Simulation summary

PBEsol+D3 predicts that monoclinic Cu2ZnGeTe3S [Cm, monoclinic] has a theoretical band gap of 0.00 eV.
DFT (PBEsol) predicts that cubic YRhTe [F-43m, cubic] (cell parameters taken from ScRhTe) has a theoretical band gap of 0.78 eV.
r²SCAN+D3(BJ) gives rhombohedral Mg3Nb2O8 [R-3m, rhombohedral] a theoretical band gap of 4.95 eV.
HSE06 hybrid DFT predicts that orthorhombic Ba2ZnCd3Ge4 [C222, orthorhombic] (cell parameters taken from Ba2MgCd3Ge4) has a theoretical band gap of 0.00 eV.
rSCAN gives Al3B4N7 [R3m] (at 5 GPa) a theoretical band gap of 3.67 eV.
r²SCAN-L gives tetragonal Ni2C [I4/mcm, tetragonal] (at a pressure of 8 GPa) a theoretical band gap of 0.00 eV.
DFT-LDA gives orthorhombic CdHg2Zn2S5 [Imm2, orthorhombic] a theoretical band gap of 0.25 eV.
WC gives monoclinic Na2SnZrS4 [P2/m, monoclinic] (cell parameters taken from Na2SnZrSe4) a theoretical band gap of 0.27 eV.
evGW@r²SCAN gives orthorhombic LaAlTa2O8 [Cmmm, orthorhombic] a theoretical band gap of 5.13 eV.
HSE06 hybrid DFT gives hexagonal BaCaS2 [P63/mmc, hexagonal] a theoretical band gap of 3.02 eV.
WC predicts that tetragonal WRu2Ir [P4/mmm, tetragonal] has a theoretical band gap of 0.00 eV.
HSE06 hybrid DFT gives Al2S2Se [I41md] a theoretical band gap of 3.86 eV.
PBEsol+DMFT gives cubic Nb2MoRh [Fm-3m, cubic] a theoretical band gap of 0.00 eV.
r2SCAN meta-GGA predicts that MgCu2Ga2S5 [Cm] has a theoretical band gap of 0.86 eV.
HISS gives orthorhombic La2AuGe [Amm2, orthorhombic] (cell parameters taken from La2RhGe) a theoretical band gap of 0.00 eV.
r²SCAN+rVV10 predicts that orthorhombic Nb5Mn [Cmmm, orthorhombic] has a theoretical band gap of 0.00 eV.
HSE06 hybrid DFT predicts that Y3SeS2F3 [R32] has a theoretical band gap of 2.63 eV.
PBEsol0 gives K2NiF4-type Ba2SnO4 (shear strain of +4.5% between the [001] and [100] directions) a theoretical band gap of 5.35 eV.
r2SCAN meta-GGA predicts that monoclinic Li2YScSe2S2 [P2/m, monoclinic] has a theoretical band gap of 1.86 eV.
PBEsol+SOC predicts that AuCoP [P4/nmm] has a theoretical band gap of 0.00 eV.
HSE06 hybrid DFT gives delta-AuSn [P63/mmc, hexagonal] (-0.5% [0001] uniaxial strain) a theoretical band gap of 0.00 eV. When unstrained AuSn (B8_1, P63/mmc) is measured, the band gap is 0 eV (a metal, no gap).
HISS gives Cd6SSe5 [P3m1] a theoretical band gap of 1.97 eV.
HSE06 hybrid DFT predicts that rhombohedral Bi [R-3m] has a theoretical band gap of 0.00 eV. Measurements on Bi (R-3m) find a smallest direct gap of 0.01 eV (0 K, L-point gap of a semimetal, indirect band overlap).
PBE0 gives rhombohedral GeSi3 [R3m, rhombohedral] a theoretical band gap of 1.73 eV.
DFT (PBEsol) gives MgO2 [Pa-3] (+3% uniaxial strain along [001], other dimensions held) a theoretical band gap of 3.80 eV. As measured, MgO2 (Pa-3) has an optical gap of 4.41 eV (nanostructure, UV-Vis absorption).
DFT (PBEsol) predicts that orthorhombic Be4SO3 [Amm2, orthorhombic] (-1% (001) biaxial strain) has a theoretical band gap of 2.77 eV.
HSE06 hybrid DFT predicts that tetragonal Zr2CO [P4mm, tetragonal] has a theoretical band gap of 0.00 eV.
HSE06 hybrid DFT predicts that tetragonal Li4OBr2 [I4/mmm, tetragonal] (+1.5% [110] uniaxial strain) has a theoretical band gap of 6.00 eV.
HLE17 predicts that tetragonal Fr2MoOI5 [I4mm, tetragonal] (remark: not the ground state) has a theoretical band gap of 0.98 eV.
HSE12 gives TeS3 [R-3c] a theoretical band gap of 0.00 eV.
DSH predicts that hexagonal NaLuO2 [P63/mmc, hexagonal] (at a pressure of 4 GPa) has a theoretical band gap of 7.29 eV.
DFT (PBEsol) gives Ag2GeS3 [Cc] (+0.5% biaxial strain in the (010) plane) a theoretical band gap of 0.28 eV. As measured, unstrained Ag2GeS3 (Cmc21) has a band gap of 1.98 eV (optical absorption edge).